First-principles data

* Mg2SSe (P-4m2), -1% uniaxial strain along [110]: GGA-PBEsol V/N 24 Å³ per atom
* rutile SnO2, starting from the Imma phase: GGA-PBEsol V/N 12 Å³ per atom; vs observed: volume = 11.92 Å³/atom (diffraction)
* Ga2SbF (P-6m2): rev-vdW-DF2 E_form -0.6 eV atom⁻¹
* Al2TaNbO8 (Pnc2), under biaxial strain of +0.75% in the (100) plane: r²SCAN V/N 10 Å³ per atom
* In4Se3S (P3m1): PBE+D3(BJ) V/N 28 Å³ per atom
* FeCu (P4/mmm): r²SCAN total magnetic moment per atom 1.4 Bohr magnetons per atom; vs observed: FeCu (alloy, Fm-3m): saturation moment per atom = 1.162 μB (0 K, saturation magnetization)
* RhAuPb4 (I422), +2% biaxial strain in the (001) plane: GGA-PBE lattice constant a 7.256 Å, unit-cell edge length c 5.760 Å, density ρ 12.36 g cm⁻³, average distance from each atom to its closest neighbor 3.015 Å, d_min(Pb–first shell) 3.083 Å, maximum distance from Pb to its first-shell neighbors 3.855 Å
* GeSnO3 (Pm-3m), lattice parameters set to GeTiO3 values: vdW-DF-cx K0 289 GPa